DFT results

Calculations on Ni2PdPtSi4 (space group Pm) with GGA-PBEsol yield an average volume per atom of 13 Å3/atom.
Calculations on PdNiGe (space group P-62m) with GGA-PBEsol yield an average volume per atom of 13 Å3/atom.
With optB88-vdW, we obtain for GeSc2Se2Te2 (space group Imm2) an average volume per atom of 27 Å3/atom.
Calculations on MgCaF4 (space group P4/mmm) with PBE+D3 yield an average volume per atom of 12 Å3/atom.
When AlFeF5 (Immm) is measured, the volume is 11.71 Å³/atom (diffraction). Calculations on AlFeF5 (space group Immm) with GGA-PBE yield an average volume per atom of 12 Å3/atom.
In experiments on MgSiP2 (I-42d), the volume is 20.65 Å³/atom (diffraction). With PET-OMat-S (machine-learned potential), we obtain for chalcopyrite magnesium silicon phosphide an average volume per atom of 21 Å3/atom.
With GGA-PBEsol, we obtain for Ag2Mo3 (space group C2/m) an average volume per atom of 16 Å3/atom.
Calculations on WMoSn2O10 (space group Pm) with PET-OMAD-S (machine-learned potential) yield an average volume per atom of 16 Å3/atom.